[PBE] GaMo4Se8 (#160): volume per atom = 20.9 Å³/atom [measured: volume = 20.19 Å³/atom (2 K, diffraction)]
[r²SCAN+rVV10] K4TeO5 (#79): calculated bandgap energy = 2.36 eV
[diffusion Monte Carlo on cohesion (with LDA's fixed nodes)] As2O5 (#15): diffusion Monte Carlo cohesive energy = 4.09 eV per atom [measured: As2O5 (P212121): cohesive energy = 4.0329 eV per atom (0 K)]
[r2SCAN] Na3Tl4Bi3 (#65): magnetic moment = 0.00 μB/atom